Q: What does PBEsol give for Ru2P in Fm-3m?
A: The lattice parameter a is 5.490 Å.

Q: What does PBE+U give for ordered BeCdSe1.5Te0.5 in Pmm2?
A: The electron band mass is 0.13 mₑ.

Q: What does MS2 give for Ta3WN4 in P-6m2?
A: The density of states within about 0.4 eV of the Fermi energy is 0.276 states/eV per atom.

Q: What does PBEsol give for a thin film exposing the (11-20) face of Ca2N (about 9 Å thick, with Mg for the outermost Ca)?
A: The avg. NN distance rNN is 2.147 Å, the vertical distance between the top and bottom atoms is 6.458 Å and the distance from a substituted site to the nearest host atom in the film is 1.999 Å.

Task: estimate the LDA result for a Ge-for-P substitution (Ge_{P}) in MgHfP2 in R-3m (1 in 14).
Answer: lattice parameter a 3.680 Å, c-axis length 18.39 Å, mean dopant-site bond length (CN = 6) 2.668 Å and relative variation of the volume per atom 0.760 %

Task: estimate the PBE result for the (10-10) surface of Zr2CN in R-3m (4.7 Å film).
Answer: density of states within about 0.2 eV of the Fermi energy 0.566 states/eV per atom

Q: What does r2SCAN+rVV10 give for WTiSiGe in Pmm2?
A: The density of states within about 0.4 eV of the Fermi energy is 0.409 states/eV per atom.

Q: What does PBE+D3 give for the Si2CGe(11-20) surface in R3m (3.6 Å film)?
A: The ionization energy is 5.0 eV.

Task: estimate the PW91 result for NbMoN2 in P63/mmc.
Answer: density of states within about 0.4 eV of the Fermi energy 0.303 states/eV per atom

Task: estimate the MACE-MPA-0 (machine-learned potential) result for neutral interstitial C (C_{i}) in Ti3CN2 in P-3m1 (24-atom cell, from the pure elements).
Answer: formation energy E_f 5.5 eV

Q: What does optB88-vdW give for C substituting for N (site 1 of 2) in BN in P-6m2 (1 in 24)?
A: The theoretical widest band gap in the vicinity of the Fermi level is 3.099 eV and the theoretical HOMO-LUMO energy gap ΔEHL is 0.430 eV.
When undoped BN (P-6m2) is measured, the optical gap is 6.04 eV (deep-UV cryogenic micro-photoluminescence of the exciton).

Task: estimate the PBE+D3(BJ) result for a two-dimensional crystal of TiS2 in P-3m1 (5 layers).
Answer: energy of cleavage 0.6 J m-2